BaCaHf2O6 (space group P4/mmm, No. 123)
functional: SevenNet-l3i5 (machine-learned potential)
average volume per atom: 14 Å³/atom

Li2PbIn (space group Fm-3m)
functional: PET-OMat-S (machine-learned potential)
average volume per atom: 21 Å³/atom

Ti2Mo2C3 (space group R3m, No. 160), +2% biaxial strain in the (0001) plane
functional: PBEsol
average volume per atom: 11 Å³/atom

Pb2SeTe (space group P4/mmm, No. 123)
functional: GFN1-xTB (tight binding)
average volume per atom: 28 Å³/atom

W2MoS9 (space group Cmmm, No. 65), at 1.5 GPa
functional: GFN1-xTB (tight binding)
average volume per atom: 27 Å³/atom

NaLaZr2O6 (space group Imm2, No. 44)
functional: MACE-MPA-0 (machine-learned potential)
average volume per atom: 14 Å³/atom

SrPd2As2 (space group P4/nmm, No. 129)
functional: optB88-vdW
average volume per atom: 21 Å³/atom

Ge3Si (space group P-3m1, No. 164), +0.8% uniaxial strain along [0001]
functional: GFN1-xTB (tight binding)
average volume per atom: 24 Å³/atom

BaAl4 (space group I4/mmm)
functional: LDA
average volume per atom: 22 Å³/atom

Y2ScAlO6 (space group P-6m2, No. 187), at 1.5 GPa
functional: PBEsol
average volume per atom: 12 Å³/atom

TiCo2Al (space group P4/mmm, No. 123)
functional: LDA
average volume per atom: 12 Å³/atom

α-MnS (space group Fm-3m)
functional: PET-OMat-S (machine-learned potential)
remark: not the ground state
average volume per atom: 15 Å³/atom
lab value: volume 17.82 Å³/atom (diffraction)

Ag4PdCuSn2 (space group Pm, No. 6)
functional: PET-OMat-S (machine-learned potential)
average volume per atom: 18 Å³/atom

Ti3N2O3 (space group Cmc2_1, No. 36)
functional: PBEsol
average volume per atom: 11 Å³/atom

CTiO4 (space group F-43m, No. 216)
functional: MACE-MPA-0 (machine-learned potential)
average volume per atom: 16 Å³/atom

smithsonite (ZnCO3) (space group R-3c, No. 167)
functional: RPBE
average volume per atom: 10 Å³/atom
lab value: volume 9.39 Å³/atom (diffraction)

Mo3SiC4 (space group P-43m, No. 215)
functional: PBEsol
average volume per atom: 12 Å³/atom

PbSrHfZrO6 (space group F-43m, No. 216)
functional: PBEsol
average volume per atom: 14 Å³/atom

TiTaNbRu9 (space group P4mm, No. 99)
functional: PBE
average volume per atom: 15 Å³/atom

WSSe (space group P-3m1, No. 164), -2.4% biaxial strain in the (0001) plane
functional: PET-OMat-S+D3(BJ) (machine-learned potential)
average volume per atom: 18 Å³/atom

Sn3C2Ge (space group I-4m2, No. 119), +2% uniaxial strain along [110]
functional: PBE
average volume per atom: 21 Å³/atom

Cu2GaAlO4 (space group P2/m, No. 10)
functional: PBE
average volume per atom: 11 Å³/atom

HgZnS2 (space group P2, No. 3)
functional: PET-OMAD-S (machine-learned potential)
average volume per atom: 20 Å³/atom

PbGeSi (space group Imma)
functional: PET-OMat-S (machine-learned potential)
average volume per atom: 28 Å³/atom